DFT results

With PBEsol+DMFT, we obtain for Co3Ag4Cu (P2/m) a largest lasting moment of a d shell in the paramagnet of 1.679 μB and a largest instantaneous moment of a d shell of 1.875 μB.
With SevenNet-0 (machine-learned potential), we obtain for Hf6RhGa2 (P-62m) an elastic constant C44 of 18.26 GPa, a Poisson's ratio (Hill average) of 0.452, a longitudinal speed of sound in a polycrystal of 3.221 km/s, a transverse speed of sound in a polycrystal of 0.956 km/s and an elastic Debye temperature of 119.7 K.
With PBEsol, we obtain for Nb3Mn2Ag (P4/mmm) a density of states within about 0.2 eV of the Fermi level of 0.690 states/eV per atom, a shear modulus (Hill average) of 73.42 GPa, a Young's modulus (Hill average) of 195.4 GPa, an elastic constant C11 of 340.5 GPa, an elastic constant C12 of 125.9 GPa and an elastic constant C13 of 135.7 GPa.
With B1WC, we obtain for CaCu2SiSe3Te (Cm) (Cm order with 44% unlike pairs) (remark: doubtful: it includes the strain energy of another functional's geometry) an energy relative to the Cm order with 54% unlike pairs of 10.18 meV/atom.
With SevenNet-0 (machine-learned potential), we obtain for Al₁₀Ga₂AsP₇Sb₄ (Cm, No. 8) an energy of formation of -0.4 eV/atom.
Calculations on K2CdGeSe4 (I-4) with evGW0@r2SCAN yield a calculated smallest direct gap of 3.264 eV and a median energy of the optical transitions of 6.964 eV.
With MACE-MPA-0 (machine-learned potential), we obtain for the tungsten titanium nitride W₅TiN₆ (P3m1, No. 156) a volume of 12 Å³/atom.
Calculations on the vanadium cobalt germanide VCoGe (P4/nmm, No. 129) with WC (remark: without LO-TO splitting) yield a top optical phonon of 361 cm-1.
Calculations on intermetallic CoPt₂Cu₂ (P3̄m1, No. 164) with r2SCAN yield a density of states within about 0.2 eV of the Fermi level of 0.671 states/eV per atom, a spin polarisation near the Fermi level of -49.30 % and a largest spin moment on one atom of 2.077 μB.
Calculations on intermetallic PdNi₂AgIn₆ (Pm, No. 6) with PBEsol yield a density of states within about 0.2 eV of the Fermi level of 0.263 states/eV per atom.
With DD-RSH-CAM, we obtain for alpha-carbon monoxide (P2₁3, No. 198) (uniaxial strain ∥ [001]: -1.2%) a median energy of the optical transitions of 18.95 eV.
With PBEsol, we obtain for intermetallic BaMgAl₃ (I4̄m2, No. 119) a bulk modulus of 49 GPa.
Calculations on the strontium telluride Sr₄Te₃ (R3̄m, No. 166) (-2.4% uniaxial deformation along [11̄00], cell otherwise fixed) with PBEsol yield an energy relative to the unstrained cell of 3.314 meV/atom and a uniaxial stress, positive in tension of -1.129 GPa.
With HSE06, we obtain for ScAgCr2O8 (I-4m2) a calculated band gap of 2.0 eV.
With PBEsol, we obtain for antifluorite magnesium germanide a lowest optical phonon at the zone centre (negative if imaginary) of 217.4 cm⁻¹.
Calculations on intermetallic Y₂Ru₃Cu (R3̄m, No. 166) with PET-MAD-S 1.6 (machine-learned potential) yield an elastic constant C44 of 45.90 GPa, a Poisson's ratio (Hill average) of 0.374, a longitudinal speed of sound in a polycrystal of 4.613 km/s, a transverse speed of sound in a polycrystal of 2.067 km/s and an elastic Debye temperature of 267.9 K.
Calculations on intermetallic Sc₄Ag₂LiAl (R3̄m, No. 166) with MS-PBEl yield a calculated band gap of 0.0 eV.
With SevenNet-l3i5 (machine-learned potential), we obtain for the scandium palladium antimonide ScPdSb₂ (P4/nmm, No. 129) a bulk modulus of 68 GPa.
Calculations on C₄H₆N₄O₃Se₂ (P1̄, No. 2) (under biaxial strain of -2.4% in the (100) plane, other dimensions fixed) with r2SCAN+D3(BJ)-ATM yield a mean electron mass of 3.00 m_e.
With MACE-MPA-0 (machine-learned potential), we obtain for silica (P6₃22, No. 182) (uniaxial strain ∥ [11̄00]: -2%) an energy relative to the unstrained cell of -0.122 meV/atom and a uniaxial stress, positive in tension of -1.756 GPa.
With TM, we obtain for the magnesium manganese arsenide Mg₆MnAs₂ (P6̄2m, No. 189) (uniaxial strain ∥ [0001]: -0.75%) a density of states within about 0.2 eV of the Fermi level of 0.523 states/eV per atom, a spin polarisation near the Fermi level of -57.68 %, a largest spin moment on one atom of 3.609 μB, an energy relative to the unstrained cell of 0.189 meV/atom and a uniaxial stress, positive in tension of -0.488 GPa.
Calculations on Cr2Pt2AgAu3 (Fmmm) with HSE06 yield a net moment of 1.1 μB/atom.
Calculations on AlB2-type MnB2 (P6/mmm) with HSE06 (remark: not the ground state; doubtful: it relaxed to a cell whose proportions differ from the given one's by over 8%) yield a net moment of 1.3 μB/atom. Measurements on it find a saturation moment per atom of 0.0633 μB (AlB2 type).
Calculations on MgHg5S2Te4 (P3m1) with r2SCAN yield a lattice constant a of 4.492 Å, a lattice constant c of 21.96 Å, a density of 6.932 g/cm³, a mean distance to the nearest neighbour of 2.711 Å, a shortest distance from Te to its first shell of neighbours of 2.765 Å and a longest distance from Te to its first shell of neighbours of 2.858 Å.
Calculations on tetragonal indium monotelluride with PET-OMat-S (machine-learned potential) yield a volume of 34 Å³/atom. In experiments on InTe (Fm-3m), the volume is 29.22 Å³/atom (diffraction).
With PBEsol, we obtain for CoCu₄Si₂S₇ (C2, No. 5) (remark: not the ground state) a volume of 17 Å³/atom.
Calculations on C₂F₃N (Cmc2₁, No. 36) (external pressure of 3 GPa) with LDA yield a volume of 11 Å³/atom.
Calculations on TiCo2Ni (I-4m2) with PBEsol yield a density of states within about 0.2 eV of the Fermi level of 0.910 states/eV per atom, a mean Fermi velocity of 2.389 10⁵ m/s, a spin polarisation near the Fermi level of -52.33 %, a largest spin moment on one atom of 1.148 μB, a magnetocrystalline anisotropy (positive for an easy axis) of -0.024 meV/atom and a magnetocrystalline anisotropy per volume (positive for an easy axis) of -0.347 MJ/m³.
With r2SCAN, we obtain for intermetallic Ti₂Ru₃Ni₂Al₃ (P4mm, No. 99) a volume of 13 Å³/atom.
Calculations on C₅BCl₂MnO₅ (Fdd2, No. 43) (external pressure of 3 GPa) with r2SCAN+rVV10 yield a mean electron mass of 1.92 m_e.
Calculations on L12 Ni₃Sn with SevenNet-0 (machine-learned potential) yield a volume of 13 Å³/atom. When Ni3Sn (Pm-3m) is measured, the volume is 13.03 Å³/atom (diffraction).
With PBEsol, we obtain for intermetallic CrAu₅ (Pm, No. 6) an energy of formation of 0.1 eV/atom.